Formula & Symmetry & System & Functional & Remark & Result & observed \\
\hline
ZnNbSc$_2$ & #123 & - & GGA-PBEsol & - & volume 18.8 Å³/atom & - \\
Ag$_4$CoSc$_5$ & #123 & (110) face, film 6.9 angstroms in thickness & HSE & doubtful & work function 3.49 eV & - \\
tetragonal silicon disulfide & - & - & WC & - & volume 21.5 Å³/atom & volume = 21.34 Å³/atom (diffraction) \\
MoWS$_3$Se & #26 & 2D form, 1L nanosheet & HISS+SOC & - & calculated band gap 2.12 eV & - \\
CoIr$_3$Si$_2$ & #26 & neutral missing iridium atom (VIr) (next to 8 Ir and 5 Si), 24-atom supercell, referenced to the pure elements & r2SCAN+rVV10 & doubtful: it includes the strain energy of another functional's geometry & defect formation energy 1.23 eV & - \\
CoNi & C2/m & - & GGA-PBEsol & - & shortest distance between two atoms 2.434 Å & - \\
Ag$_4$PdSr & #216 & neutral oxygen interstitial (O$_{\mathrm{i}}$), cell size N$_{atoms}$ = 24 & HSE & - & density of states within about 0.4 eV of the Fermi level 0.244 states/eV per atom & - \\
PbGa$_{11}$Pd$_2$Ru$_{10}$ & #1 & - & r²SCAN & - & density of states within about 0.4 eV of the Fermi level 0.480 states/eV per atom & - \\
LaAuGe & P-6m2 & (11-20) surface, 4.4 Å film & HSE & - & calculated band gap 0.00 eV & - \\
ZrVTe4 & P2/m & - & rVV10 & - & bulk modulus 33 GPa & - \\
ScZrRuAg & P4mm & neutral Ru vacancy, 32-atom cell, from the pure elements & r2SCAN-L & doubtful: it includes the strain energy of another functional's geometry & defect formation energy 1.98 eV & - \\
half-Heusler ZrPdGe & F-43m & Sc substituting for Zr, 1 in 8 & MACE-MPA-0+D3(BJ) (machine-learned potential) & - & substitution energy -0.19 eV & - \\
ullmannite-type BiIrSe & - & - & HSE & - & lattice constant a 6.306 Å; density 12.72 g/cm³; mean distance to the nearest neighbour 2.594 Å; mean distance from Bi to its 4 nearest neighbours 2.698 Å & a = 6.29 Å, density = 12.82 g/cm³ (pyrite type, 298 K, ordered, X-ray density) \\
PdGeS3 & - & Fe substituting for Pd in a sheet, 1 in 4 & LDA & - & work function 5.37 eV & - \\
WSTe & #216 & - & r2SCAN+D3(BJ) & - & volume 22.2 Å³/atom & - \\
RhFe$_4$Cr & #216 & neutral missing rhodium atom (VRh), 24-atom supercell, referenced to the pure elements & BLYP & doubtful: it includes the strain energy of another functional's geometry & defect formation energy 2.31 eV & - \\
Pd$_3$Ta & #194 & - & HSE03 & - & density of states within about 0.2 eV of the Fermi level 0.413 states/eV per atom & - \\
Fe8Si & I4/mmm & (101) surface, 12.5 Å film & GGA-PBEsol & - & net moment 1.98 μB/atom & - \\
ZnCd$_2$MgO$_4$ & #12 & (010) face, film 4.7 angstroms in thickness & GGA-PBEsol & - & work function 4.65 eV & - \\
Al$_3$InP$_2$As$_2$ & #160 & (11$\bar{2}$0) face, film 10.0 angstroms in thickness & GGA-PBEsol & - & electron affinity 4.57 eV & - \\
LiAgHgBr4 & I-4 & - & GGA-PBEsol & - & mean electron mass 0.30 m_e & - \\
AgScNa$_2$F$_6$ & #146 & - & HSE & - & lattice constant a 5.761 Å; lattice constant c 15.32 Å & - \\
melilite CoSr$_2$Ge$_2$O$_7$ & - & neutral antisite cobalt on the strontium sublattice (CoSr), 48-atom supercell, referenced to the pure elements & HSE & - & defect formation energy 5.17 eV & - \\
Y$_8$GeAs$_4$S$_3$ & #166 & - & r²SCAN & - & density of states within about 0.4 eV of the Fermi level 0.223 states/eV per atom & - \\
Zn$_2$Hg$_2$SeTe$_3$ & #156 & (11$\bar{2}$0) face, film 10.9 angstroms in thickness & HSEsol & - & calculated band gap 1.47 eV & - \\
AuNi$_3$Sb$_8$ & #148 & (0001) face, film 3.6 angstroms in thickness & r2SCAN+rVV10 & doubtful & density of states within about 0.2 eV of the Fermi level 0.459 states/eV per atom & - \\
PbMgCs$_2$ & #63 & neutral helium interstitial (He$_{\mathrm{i}}$), 32-atom supercell, referenced to the pure elements & HSE & - & defect formation energy 0.49 eV & - \\
GaSc$_3$Y$_2$N$_6$ & #12 & (100) face, film 13.7 angstroms in thickness & HISS & - & calculated smallest direct gap 2.025 eV & - \\
FeIrCaGe$_2$ & #119 & (100) face, film 4.1 angstroms in thickness & GGA-PBEsol & - & surface energy 1.43 J/m2 & - \\
SnAu$_2$SrSe$_4$ & #23 & (010) face, film 11.8 angstroms in thickness & SOGGA & - & ionization energy 5.34 eV & - \\
Sr$_2$Pd$_2$Au$_2$As$_2$BiSb & #74 & - & r²SCAN & - & volume 23.5 Å³/atom & - \\
Al$_3$CuRh$_4$ & #47 & neutral antisite copper on the aluminum sublattice (CuAl) (14-fold site), 32-atom supercell, referenced to the pure elements & BEEF-vdW & doubtful: it includes the strain energy of another functional's geometry & defect formation energy 2.32 eV & - \\